Computed values

hafnium oxide (HfO₂) (space group P3̄m1); PBE+D3(BJ) (remark: without LO-TO splitting); highest phonon wavenumber at q = 0 (without LO–TO splitting) 548 1/cm; vs experimental value: HfO2 (P21/c): highest zone-centre phonon 773 cm⁻¹ (Raman scattering)
In₄P₃As (space group Pmm2); GFN1-xTB (tight binding) (remark: without LO-TO splitting); highest phonon wavenumber at q = 0 (without LO–TO splitting) 341 1/cm